Calculated properties

MN12-L gives cubic F6 Rb1 Ta1 (space group No. 225) ([111] axis strained uniaxially by +2%) a calculated band gap of 7.60 eV.
DD-r²SCANH gives rhombohedral O3 Pb1 Zr1 (space group No. 167) a calculated band gap of 4.38 eV.
B1WC predicts that tetragonal As2 Mg2 Na1 Rb1 (space group No. 99) has a calculated band gap of 1.59 eV.
r²SCAN predicts that rhombohedral Co1 La2 Si1 (space group No. 160) has a calculated band gap of 0.00 eV.
GGA-PBEsol gives tetragonal Ba2 I2 Mg1 S2 (space group No. 139) a calculated band gap of 2.29 eV.
HSE predicts that Pd2AgZn (space group Fm-3m) (at 8 GPa) has a calculated band gap of 0.00 eV.
HSE predicts that rhombohedral Cu3 Ge1 Zn2 (space group No. 166) (in the unit cell of Mg2Cu3Ge) has a calculated band gap of 0.00 eV.
HSE gives tetragonal Cr2 Ni1 Pd1 Pt4 (space group No. 139) a calculated band gap of 0.00 eV.
HISS predicts that hexagonal Cu4 Ga2 Zr3 (space group No. 189) has a calculated band gap of 0.00 eV.
r²SCAN-L gives LuSi2TaO8 (space group I-4) (on the lattice of LaSi2TaO8) a calculated band gap of 3.47 eV.
DSH predicts that orthorhombic Be1 Hg1 S3 Zn1 (space group No. 44) has a calculated band gap of 2.84 eV.
HSEsol predicts that GeSi2 (space group I41/amd) (+2.4% biaxial strain in the (001) plane, other dimensions held) has a calculated band gap of 0.80 eV.
When unstrained Ag1 Al1 O2 (Pna21) is measured, the band gap is 2.8 eV (powder). HSE predicts that orthorhombic Ag1 Al1 O2 (space group No. 33) ([001] axis strained uniaxially by +4.5%) has a calculated band gap of 2.41 eV.
rSCAN predicts that half-Heusler ScAuPb (remark: doubtful: the gap is so narrow that the bands may be crossed or inverted) has a calculated band gap of 0.13 eV.
DD-RSH-CAM gives rhombohedral In2 N4 Sc1 Y1 (space group No. 166) a calculated band gap of 2.93 eV.
HSE predicts that hexagonal Be1 S1 Te2 Zn2 (space group No. 186) (under biaxial strain of -3% in the (11-20) plane) has a calculated band gap of 1.39 eV.
DFT-LDA predicts that hexagonal As1 Hf1 P1 Zr1 (space group No. 186) has a calculated band gap of 0.00 eV.
GGA-PBEsol gives InAl3Ga3P4Sb3 (space group Cm) (+3% biaxial strain in the (001) plane, other dimensions held) a calculated band gap of 0.22 eV.
HSE predicts that hexagonal Au1 C2 Nb4 Zn1 (space group No. 187) (in the unit cell of Nb4AuAlC2) has a calculated band gap of 0.00 eV.
DD-r²SCANH predicts that Li7O2I3 (space group I4/mmm) has a calculated band gap of 6.39 eV.
DD-RSH-CAM gives tetragonal B1 Li1 S4 Si1 (space group No. 82) a calculated band gap of 4.60 eV.
As measured, Ta2Ni (I4/mcm) has a band gap of 0 eV (C16, a metal, no gap). PBEsol+DMFT gives CuAl2-type Ta2Ni (space group I4/mcm) a calculated band gap of 0.00 eV.
ωB97X predicts that orthorhombic ordered Sn0.125Ge0.125Si0.75 (space group No. 25) (at a pressure of 1 GPa) has a calculated band gap of 5.13 eV.
HSE gives tetragonal Br1 Cl3 Cs1 Mg1 Rb1 (space group No. 107) (+3% (001) biaxial strain, out-of-plane dimension fixed) a calculated band gap of 5.55 eV.